crystal; space group; case; functional; remark; workfunction [eV]; expt.
orthorhombic platinum silicide; -; (1 0 0)-oriented surface, t_film = 8.4 Å; PBEsol; -; 5.01; PtSi (Pnma): work function = 5.4 eV (300 K)
HfTi2N3; I4/mmm, No. 139; (1 1 0)-oriented surface, t_film = 4.4 Å; PBE; -; 2.43; -
ZrTe2 (zirconium ditelluride); P-3m1, No. 164; isolated sheet, 2 layers thick; LDA; -; 5.14; -
YCI; C2/m, No. 12; isolated sheet, 1 ML; PBE+D3(BJ); -; 4.36; -
C; Fmmm; sheet, 1 layer; LDA; doubtful; 4.49; C (P63/mmc): work function = 4.8 eV (film, 7 layers, Kelvin probe force microscopy in ultra-high vacuum)
TiCrSe2; P-3m1, No. 164; (10-10)-oriented surface, t_film = 9.5 Å; PBE; -; 4.34; -
ZrN (zirconium mononitride); P63/mmc, No. 194; (10-10)-oriented surface, t_film = 8.3 Å; PBE; -; 3.42; ZrN (Fm-3m): work function = 3.9 eV
TiAl2; -; (010)-oriented film, thickness of about 12 Å, with substitution of the outermost Al by Ni; PBEsol; -; 3.78; -
IrPtAu2; P-6m2, No. 187; (11-20)-oriented surface, t_film = 4.1 Å; LDA; -; 5.38; -
TiMo2Si6; C222, No. 21; (0 0 1)-oriented surface, t_film = 13.0 Å; PBE; -; 4.30; -
MoN (molybdenum mononitride); P63/mmc, No. 194; (11-20)-oriented surface, t_film = 4.2 Å; PBE; -; 4.13; MoN (phase not stated): work function = 5.33 eV (capacitor top electrode material)
cubic palladium diselenide; -; (0 0 1)-oriented surface, t_film = 9.4 Å; PBE; -; 4.85; PdSe2 (puckered pentagonal layered, Pbca): work function = 4.88 eV (film, 20 layers, Kelvin probe force microscopy)
NaHg; Cmcm, No. 63; (0 0 1)-oriented surface, t_film = 5.4 Å; PBE; -; 2.79; -
HfTa2C3; Immm, No. 71; (0 0 1)-oriented surface, t_film = 19.2 Å; r2SCAN+rVV10; -; 4.28; -
PdAu; R-3m, No. 166; (11-20)-oriented surface, t_film = 8.4 Å; LDA; -; 5.45; -
CaGe2 (calcium digermanide); P-3m1, No. 164; (11-20)-oriented surface, t_film = 18.3 Å; rev-vdW-DF2; doubtful: the k-mesh, or the interpolation on it, may be too coarse; 4.13; -
Fe3Si (triiron silicide); Fm-3m, No. 225; (1 1 0)-oriented surface, t_film = 7.9 Å; PBEsol; -; 4.86; -
AuBi2; Fm-3m; (111) surface, 12.3 Å film; PBE; -; 4.00; -
AuIn2; Fm-3m; (110) surface, 11.5 Å film; PBEsol; -; 4.40; -
GeSc2Te4; -; Sb_Ge defect in a sheet, substituted fraction x = 1/4; r2SCAN; -; 4.64; -
TiNbGe2; Cmmm, No. 65; (1 0 0)-oriented surface, t_film = 5.4 Å; PBEsol; -; 4.19; -
Ge4SiC3; P3m1; (11-20) surface, 6.7 Å film; PBE; -; 4.54; -
1T-palladium ditelluride; -; (10-10)-oriented surface, t_film = 17.7 Å; r2SCAN; -; 4.88; -
SnCuO2; P4mm, No. 99; isolated sheet, 4 layers thick; r2SCAN+D3(BJ); doubtful; 5.22; -
TiN (titanium mononitride); -; (0 0 1)-oriented surface, t_film = 10.4 Å; LDA; -; 3.22; TiN (Fm-3m): work function = 4.7 eV
C40 niobium disilicide; P6222, No. 180; (0001)-oriented surface, t_film = 10.9 Å; rSCAN; -; 4.12; NbSi2 (P6222): work function = 4.18 eV (298 K)
Ni2Si; Pnma; (100) surface, 4.9 Å film; PBEsol; -; 4.88; Ni2Si (Pnma): work function = 4.94 eV
HfZrTiN3; Imm2, No. 44; (0 1 0)-oriented surface, t_film = 6.7 Å; revPBE; -; 2.05; -
TaNbN2; P-6m2, No. 187; (11-20)-oriented surface, t_film = 8.8 Å; PBE; -; 3.83; -
AuCdSn2; -; (10-10) film, about 12 Å thick (on the ordered crystal's own axes), with Sb for the outermost Sn; PW91; -; 4.50; -
NdY; R-3m, No. 166; (11-20)-oriented surface, t_film = 3.6 Å; PBE; not the ground state; 2.78; -
PtNiCuAl2; P3m1, No. 156; (11-20)-oriented surface, t_film = 6.1 Å; PBE; -; 4.45; -